Simulation summary

MACE-MPA-0 (machine-learned potential) predicts that rhombohedral vanadium chromium chloride VCrCl6 in R3, #146 (remark: doubtful: it includes the strain energy of another functional's geometry) has an E_f of -1.30 eV per atom. LDA gives a cubic copper diselenide(001) slab in Pa-3, #205 (12.0 Å thick) a work function φ of 5.17 eV. r²SCAN+D3(BJ)-ATM+SOC gives a 2D form of β-indium(II) selenide in P63/mmc, #194 (1 layer thick) a calculated E_g of 2.01 eV. Experiment gives bulk InSe (P63/mmc) a band gap of 1.28 eV. r²SCAN predicts that trigonal MoSiC2 in P3m1, #156 has a unit-cell parameter a of 3.112 angstrom, a c-axis length of 5.543 angstrom, a volumetric mass density of 5.290 g cm⁻³, a nearest-neighbor distance averaged over all atoms of 1.930 angstrom and a separation of the closest pair of atoms of 1.883 angstrom. GGA-PBE gives Ge substituting for P in In4NP2Sb in P-4m2 (1 in 8) a substitutional energy of 0.85 eV. r²SCAN predicts that niobium on the molybdenum site (Nb_{Mo}) in wulfenite (lead(II) molybdate) in I41/a, #88 (sublattice concentration 1/4) has a unit-cell parameter a of 5.424 angstrom, a c-axis length of 11.85 angstrom, an average of the 4 shortest interatomic distances from the doping site of 1.867 angstrom and a volume change per atom of -2.896 %. GFN1-xTB (tight binding) predicts that Sb substituting for Se (site 5 of 7) in TiZr3SSe7 in P3m1 (1 in 21) has a density of states N(E) averaged over approximately E_F ± 0.4 eV of 0.699 states/eV per atom. GGA-PBE predicts that Ba2ZrPbO6 in P4/mmm has a unit-cell parameter a of 6.041 angstrom and a c-axis length of 4.292 angstrom. GGA-PBE predicts that a trigonal Ti3CN2(10-10) slab in P-3m1, #164 (10.5 Å thick) has a density of states N(E) averaged over approximately E_F ± 0.2 eV of 0.397 states/eV per atom. LAK gives a neutral O interstitial in trigonal Te in P3221 (27-atom cell, from the pure elements) (remark: doubtful: it includes the strain energy of another functional's geometry) a formation energy of -0.43 eV. MACE-MPA-0 (machine-learned potential) predicts that cubic PdTeSe in P213, #198 has a volume of 22.6 Å³/atom. r²SCAN gives an orthorhombic Pt2GeSi(010) slab in Pmc21, #26 (17.9 Å thick) a density of states N(E) averaged over approximately E_F ± 0.2 eV of 0.346 states/eV per atom. r²SCAN gives a 2D form of CdGeBr6 an electron effective mass m* of 2.56 m0. WC gives TiNbO4 in I-4m2 a magnetic moment per atom of 0.10 μ_B/atom. LDA predicts that a 2D form of trigonal hafnium dioxide in P-3m1, #164 (3 ML) has a valence band maximum below the vacuum level of 8.16 eV. LDA gives a (10-10)-cut slab of cadmium(II) selenide (approximately 11 Å thick) a conduction band minimum below the vacuum level of 4.75 eV. LDA predicts that boron on the silicon site (B_{Si}) (site 3 of 10) in rhombohedral Ge2Si5 in R3m, #160 (sublattice concentration 1/30) (remark: doubtful: it includes the strain energy of another functional's geometry) has a substitutional energy of 0.69 eV. GGA-PBEsol gives aluminum on the boron site (Al_{B}) in orthorhombic BC2N in Pmm2, #25 (sublattice concentration 1/8) a unit-cell parameter a of 2.554 angstrom, a b of 2.588 angstrom, a c-axis length of 3.704 angstrom, an average of the 4 shortest interatomic distances from the doping site of 1.789 angstrom and a volume change per atom of 4.811 %. GGA-PBEsol gives In3Al2GaSb6 in C2 an average distance from Ga to its 4 nearest neighbors of 2.671 angstrom and an average distance from Al to its 4 nearest neighbors of 2.688 angstrom. PET-OMat-S (machine-learned potential) gives a 2D form of monoclinic Hf2S2SeTe in Pm, #6 (1 layer thick) (remark: doubtful: it includes the strain energy of another functional's geometry) an E_f of -1.33 eV per atom. WC gives a B2 MgPd(110) slab (11.3 Å thick) a work function φ of 4.17 eV. MACE-MPA-0 (machine-learned potential) gives the (100) surface of PtPdGeSi in Pmn21 (3.6 Å film) a surface energy σ of 0.89 J m-2. Stillinger-Weber (force field) predicts that monoclinic CdHgZn2Se3S in Pm, #6 has a B_0 of 66 GPa. SCAN gives a tetragonal indium gallium phosphide In2GaP3(100) slab in I-4m2, #119 (10.1 Å thick) a valence band maximum below the vacuum level of 5.38 eV. GGA-PBEsol predicts that an orthorhombic cobalt sulfoantimonide(001) slab in Pbca, #61 (11.5 Å thick) has a work function φ of 4.64 eV. GGA-PBE gives a neutral selenium vacancy (V_{Se}) in a sheet of germanium(IV) selenide (cell size N_atoms = 36) a thickness d from the bottommost to the topmost atom of 3.171 angstrom, an average outward relaxation of the first-neighbor shell around the defect of 0.310 angstrom and a maximum displacement of a host atom from its unrelaxed position of 0.311 angstrom. GGA-PBE gives neutral interstitial sulfur (S_{i}) in α-manganese sulphate (cell size N_atoms = 36) a maximum displacement of a host atom from its unrelaxed position of 1.952 angstrom. PET-OMAD-S (machine-learned potential) predicts that ZrTiSi2 in Pmn21 has a lowest zone-center optical phonon frequency (negative if imaginary) of 154.2 cm^-1. AM05 gives cubic scandium gold tin germanide Sc4Au4Sn3Ge in P-43m, #215 (remark: doubtful: it includes the strain energy of another functional's geometry) an E_f of -0.76 eV per atom. optB88-vdW gives tetragonal intermetallic InSn in I-4m2, #119 a density of states N(E) averaged over approximately E_F ± 0.4 eV of 0.533 states/eV per atom. MACE-MPA-0 (machine-learned potential) predicts that Zr6CO in P312 has a G_VRH of 49.47 GPa, an isotropic Young's modulus in the Voigt–Reuss–Hill (VRH) scheme of 131.1 GPa, a frequency of the highest optical mode at Γ in the computed cell of 457.4 cm^-1, a Zr3O–Zr3C mixing energy (P6322 endmembers as reference) of 0.821 meV per atom, a ν_H of 0.325 and a longitudinal sound velocity v_l (polycrystalline) of 5.457 km/s. r²SCAN gives orthorhombic hafnium zirconium tin oxide Hf6ZrSnO16 in Amm2, #38 an electron effective mass m* of 1.09 m0.